- Ca2In2S5 (P-3m1), -0.8% biaxial strain in the (0001) plane: vdW-DF2 volume 26.9 Å³/atom
- CaMg2Pd2 (#139): r²SCAN+SOC density of states within about 0.4 eV of the Fermi level 0.356 states/eV per atom
- Ru2Cu (I4/mmm): WC density of states within about 0.2 eV of the Fermi level 0.746 states/eV per atom, mean Fermi velocity 4.961 10⁵ m/s
- ZrIr2Zn (Fm-3m), on the lattice of ZrCu2Zn: GGA-PBEsol (remark: doubtful: two programs disagree under PBEsol) Drude plasma energy (mean over directions) 2.240 eV
- Al6As5Sb (#156): PET-OMat-S+D3(BJ) (machine-learned potential) shear modulus (Hill average) 36.89 GPa, Young's modulus (Hill average) 93.69 GPa, elastic constant C11 122.3 GPa, elastic constant C12 42.03 GPa, elastic constant C13 36.26 GPa, elastic constant C33 137.6 GPa
- aluminium sulfide (#60): evGW0@r²SCAN computed band gap 4.16 eV [observed: Al2S3 (wurtzite): band gap 4.1 eV (298 K)]
- La2Pb2S3OCl2 (#6): SevenNet-0+D3(BJ) (machine-learned potential) bulk modulus 20 GPa
- BeCdHgTe3 (#156): GGA-PBEsol formation energy -0.21 eV/atom
- InAl2P2As (#119), -3.6% uniaxial deformation along [110], cell otherwise fixed: r²SCAN mean distance to the nearest neighbour 2.395 Å, shortest distance from Al to its first shell of neighbours 2.359 Å, longest distance from Al to its first shell of neighbours 2.427 Å
- Sr5MgSe5S (#8): HSE06 computed band gap 3.19 eV
- Na2MnSnCl6 (#146): HISS volume 25.7 Å³/atom
- CdSbP (C2), +0.5% uniaxial strain along [100]: LDA lowest optical phonon at the zone centre (negative if imaginary) 46.31 cm⁻¹
- HfZrMoCu (#99): r²SCAN density of states within about 0.2 eV of the Fermi level 0.853 states/eV per atom, mean Fermi velocity 3.971 10⁵ m/s, Drude plasma energy (mean over directions) 4.933 eV, Drude plasma energy (in the basal plane) 4.995 eV, Drude plasma energy (along c) 4.805 eV, resistivity times mean free path, ρλ (mean over directions) 9.366 10⁻¹⁶ Ω m²
- FeCo4Mn (#191), +2.4% [0001] uniaxial strain: r²SCAN (remark: doubtful) density of states within about 0.2 eV of the Fermi level 0.904 states/eV per atom, spin polarisation near the Fermi level -50.99 %, largest spin moment on one atom 3.987 μB, energy relative to the unstrained cell 6.266 meV/atom, uniaxial stress, positive in tension 5.228 GPa
- Ga2B2AsPSb2 (#5): MS-PBEl hole mass (harmonic mean over directions) 0.171 m_e, energy of mixing from GaBPSb and GaBAsSb in the I212121 structure -3.671 meV/atom
- LaGe2TaO8 (#82): HSE06+BSE (remark: doubtful) binding energy of the lowest direct exciton 0.719 eV, energy of the lowest bright exciton 4.395 eV, refractive index at 589 nm with excitons 2.210
- zinc silicon nitride (#122), (001) biaxial strain, ε_∥ = +2.4%, ε_⊥ = 0: GGA-PBEsol lowest optical phonon at the zone centre (negative if imaginary) 172.2 cm⁻¹, mean electronic relative permittivity 5.344, long-wavelength refractive index (mean over directions) 2.312, birefringence (extraordinary less ordinary index) -0.039 [observed: ZnSiN2 (Pna21): refractive index 2.205 (film, at 676.4 nm, along c, TE max guided mode, assumed to be n_z)]
- barium disilicide (#212), +0.5% [001] uniaxial strain: evGW0@r²SCAN (remark: doubtful) computed band gap 0.31 eV [observed: unstrained BaSi2 (orthorhombic): band gap 1.3 eV (polycrystal, resistivity vs temperature)]
- monocalcium aluminate (#182): MS2 volume 13.3 Å³/atom [observed: CaAl2O4 (P21/c): volume 12.73 Å³/atom (diffraction)]
- LuAl (#221), -0.8% [001] uniaxial strain: SCAN+rVV10 density of states within about 0.2 eV of the Fermi level 0.356 states/eV per atom, mean Fermi velocity 6.750 10⁵ m/s, energy relative to the unstrained cell 0.475 meV/atom, uniaxial stress, positive in tension -0.668 GPa
- BeCu2SiS4 (I-42m), +1% biaxial strain in the (100) plane: r²SCAN (remark: without LO-TO splitting) highest zone-center phonon 567 cm-1
- spinel CdIn2O4 (Fd-3m): HSE06 computed band gap 2.52 eV
- BaSr3ZnCd (#38): PET-MAD-S 1.6 (machine-learned potential) formation energy -0.17 eV/atom
- BaSrAl2Ga2O8 (#147): MACE-MPA-0 (machine-learned potential) formation energy -2.79 eV/atom